DFT results

SevenNet-0+D3(BJ) (machine-learned potential) run on NaK₃Te₂O₈ (P3̄m1, trigonal) (remark: without LO-TO splitting) finished: highest Γ-point phonon frequency = 824 cm^-1
GGA-PBE run on TiMoSi2 (Pmmm) (remark: without LO-TO splitting) finished: highest Γ-point phonon frequency = 421 cm^-1
PET-OMat-S (machine-learned potential) run on Sn₂AuCu₂Pd (I4mm, tetragonal) (remark: without LO-TO splitting) finished: highest Γ-point phonon frequency = 182 cm^-1
PET-OMat-S (machine-learned potential) run on LaAu (Cmcm), -1% biaxial strain in the (001) plane (remark: without LO-TO splitting) finished: highest Γ-point phonon frequency = 116 cm^-1
PET-MAD-S 1.6 (machine-learned potential) run on Ti₇ZrN₄ (Amm2, orthorhombic), ε_[001] = -1%, uniaxial (remark: without LO-TO splitting) finished: highest Γ-point phonon frequency = 650 cm^-1
GGA-PBEsol run on Mg₂SO (P4/mmm, tetragonal), +0.5% equibiaxial strain in (001) (remark: without LO-TO splitting) finished: highest Γ-point phonon frequency = 489 cm^-1
LDA run on InS (C2/m, monoclinic), +3% equibiaxial strain in (010) (remark: without LO-TO splitting) finished: highest Γ-point phonon frequency = 281 cm^-1 [experiment: unstrained InS (Pnnm): highest zone-centre phonon 317.6 cm⁻¹ (single crystal, 300 K, Raman scattering)]
r²SCAN+D3(BJ)-ATM run on delta′-LiAl3 (Pm-3m), +4.5% shear strain between [001] and [110] (remark: without LO-TO splitting) finished: highest Γ-point phonon frequency = 415 cm^-1
r²SCAN run on Ga₄SeS₃ (Pm, monoclinic) (remark: without LO-TO splitting) finished: highest Γ-point phonon frequency = 388 cm^-1
MACE-MPA-0 (machine-learned potential) run on Pt₂Si₃ (P6₃/mmc, hexagonal), -2.25% (0001) biaxial strain, out-of-plane dimension fixed (remark: without LO-TO splitting) finished: highest Γ-point phonon frequency = 359 cm^-1
SevenNet-0 (machine-learned potential) run on GaAlO3 (R-3) (remark: without LO-TO splitting) finished: highest Γ-point phonon frequency = 678 cm^-1
GGA-PBE run on hawleyite (CdS), +3% equibiaxial strain in (001) (remark: without LO-TO splitting) finished: highest Γ-point phonon frequency = 212 cm^-1 [experiment: CdS (F-43m): highest zone-centre phonon 246 cm⁻¹ (film, 4.1 nm, 100 K, in situ resonant Raman)]
MACE-MPA-0+D3(BJ) (machine-learned potential) run on Al₄Te₂SeS (P3m1, trigonal), under 8 GPa (remark: without LO-TO splitting) finished: highest Γ-point phonon frequency = 473 cm^-1
GFN1-xTB (tight binding) run on InB₃N₄ (P4̄3m, cubic) (remark: without LO-TO splitting) finished: highest Γ-point phonon frequency = 892 cm^-1
PET-OMat-S (machine-learned potential) run on Co2P (Fm-3m), +1.5% biaxial strain in the (001) plane (remark: without LO-TO splitting) finished: highest Γ-point phonon frequency = 383 cm^-1
GGA-PBEsol run on MoW₂O₉ (P3̄m1, trigonal) (remark: without LO-TO splitting) finished: highest Γ-point phonon frequency = 1033 cm^-1
PET-OMat-S (machine-learned potential) run on tetragonal SrC₂, ε_[001] = +3%, uniaxial (remark: without LO-TO splitting) finished: highest Γ-point phonon frequency = 1830 cm^-1 [experiment: unstrained SrC2 (I4/mmm): highest zone-centre phonon 1847 cm⁻¹ (powder, Raman)]
PET-MAD-S 1.6 (machine-learned potential) run on Sb₃AsSe₃ (R3m, rhombohedral) (remark: without LO-TO splitting) finished: highest Γ-point phonon frequency = 243 cm^-1
PET-OMat-S (machine-learned potential) run on Sn₄In₂CuAu (P3̄m1, trigonal) (remark: without LO-TO splitting) finished: highest Γ-point phonon frequency = 150 cm^-1
r²SCAN run on wurtzite SiGe (P6₃mc, hexagonal) (remark: without LO-TO splitting) finished: highest Γ-point phonon frequency = 413 cm^-1 [experiment: Si0.5Ge0.5 (diamond-type random alloy, Fd-3m): highest zone-centre phonon 490 cm⁻¹ (film, 300 K, Raman scattering)]
GGA-PBE run on TiO₂ (Fd3̄m, cubic), under 1.5 GPa (remark: without LO-TO splitting) finished: highest Γ-point phonon frequency = 993 cm^-1 [experiment: TiO2 (rutile, P42/mnm) at ambient pressure: highest zone-centre phonon 24.78 THz, or 826.6 cm⁻¹ (B2g mode, Raman scattering)]
GGA-PBEsol run on HgCdSe₂ (P4̄m2, tetragonal), -1% equibiaxial strain in (001) (remark: without LO-TO splitting) finished: highest Γ-point phonon frequency = 181 cm^-1
r²SCAN run on Ge2SSe3 (C2), +1.6% uniaxial strain along [001], other dimensions held (remark: without LO-TO splitting) finished: highest Γ-point phonon frequency = 361 cm^-1
WC run on wurtzite CdTe, +0.8% equibiaxial strain in (0001) (remark: without LO-TO splitting) finished: highest Γ-point phonon frequency = 150 cm^-1 [experiment: unstrained CdTe (F-43m): highest zone-centre phonon 141 cm⁻¹ (Raman scattering)]